- CsCl-type TlBr (Pm-3m, cubic), based on the r²SCAN-rVV10 crystal structure: DD-RSH-CAM with spin-orbit coupling calculated energy band gap 2.2 eV; vs experiment: band gap 2.68 eV (cubic, 298 K)
- calcite-type CoCO3: HSEsol elastic stiffness c33 169 GPa, elastic stiffness c44 58.7 GPa, elastic stiffness c66 83.1 GPa
- γ′-Ni3Al: HSE06+D3 a-axis length 3.489 Å; vs experiment: a = 3.561 Å (L1_2)
- PdTe2 (P-3m1): LDA ΔHf -0.4 eV/atom; vs experiment: formation enthalpy -75.75 kJ/mol, or -0.2617 eV/atom (298.15 K, solution calorimetry)
- rutile SnO2 (P42/mnm): r²SCAN0 maximum Gamma-point phonon wavenumber with the LO-TO correction 808 cm⁻¹
- EuPO4 (P21/c, monoclinic): BLYP isotropic modulus of rigidity 43.7 GPa, isotropic modulus of elasticity E 112 GPa, isotropic transverse contraction ratio 0.283, elastic stiffness c11 181 GPa, elastic stiffness c12 51.0 GPa, elastic stiffness c13 59.1 GPa; vs experiment: shear modulus 62 GPa (polycrystal), Young's modulus 162 GPa (polycrystal)
- eta-AuSn4 (Ccce): revPBE+D3 a-axis length 6.510 Å, cell length b 11.728 Å, c-axis lattice parameter 6.468 Å; vs experiment: a = 6.547, b = 11.757, c = 6.496 Å (X-ray diffraction, on the paper's own axes)
- Th3N4 (R-3m, rhombohedral): r2SCAN a-axis length 3.874 Å, c-axis lattice parameter 27.468 Å; vs experiment: a = 3.871, c = 27.385 Å (hR7)
- chalcopyrite CuAlSe2 (I-42d): HSEsol calculated energy band gap 2.3 eV; vs experiment: band gap 2.67 eV (295 K)
- alamosite (PbSiO3): r2SCAN ΔHf -2.4 eV/atom; vs experiment: formation enthalpy -273.83 kcal/mol (alamosite)
- scheelite-type CaMoO4 (I41/a): RPBE high-frequency dielectric constant 3.69
- ilmenite CoTiO3: HSEsol volume 10 Å^3/atom; vs experiment: volume 10.27 Å³/atom (diffraction)
- rhombohedral CrBr3: HSE06+D3 (remark: D3 may have made this false) volume 25 Å^3/atom; vs experiment: volume 25.74 Å³/atom (diffraction)
- TlTaS3 (Pnma): r²SCAN-L a-axis length 9.349 Å, cell length b 3.525 Å, c-axis lattice parameter 14.501 Å; vs experiment: a = 9.228, b = 3.503, c = 14.209 Å (diffraction, on the paper's own axes)
- naquite (FeSi): rVV10 volume 11 Å^3/atom
- inverse spinel NiFe2O4 (Imma, orthorhombic): RPBE spin moment of nickel 1.43 Bohr magnetons, spin moment of iron 3.62 Bohr magnetons; vs experiment: NiFe2O4 (Fd-3m): ordered moment 2.22 μB (for Ni, octahedral site, neutron diffraction); NiFe2O4 (inverse spinel, Fd-3m): ordered moment 4.86 μB (for Fe, tetrahedral A site, neutron diffraction)
- ErPt2 Laves phase: rev-vdW-DF2 a-axis length 7.609 Å; vs experiment: a = 7.575 Å (diffraction)
- rock-salt HfC: r²SCAN+D3 bulk modulus B 250 GPa; vs experiment: bulk modulus 241 GPa (298 K)
- wurtzite AgI: vdW-DF2 calculated energy band gap 1.1 eV; vs experiment: band gap 2.8 eV
- C15 Laves phase CeIr2: optB88-vdW a-axis length 7.634 Å; vs experiment: a = 7.571 Å (C15 Cu2Mg type)
- Rh2VSn (I4/mmm, tetragonal): vdW-DF2 ΔHf -0.2 eV/atom
- cubic perovskite BaZrO3: BLYP static k value 86; vs experiment: static permittivity 43 (ceramic, at 1 MHz)
- Mo2S3 (P21/m): vdW-DF3-opt2 a-axis length 6.096 Å, cell length b 3.185 Å, c-axis lattice parameter 8.603 Å, unit-cell angle β 102.54 deg
- Mg2Pb (Fm-3m, cubic): r2SCAN longitudinal sound velocity 4.03 km s⁻¹, transverse speed of sound 2.49 km s⁻¹, Debye temperature TD 274 K; vs experiment: Debye temperature 244 K (300 K)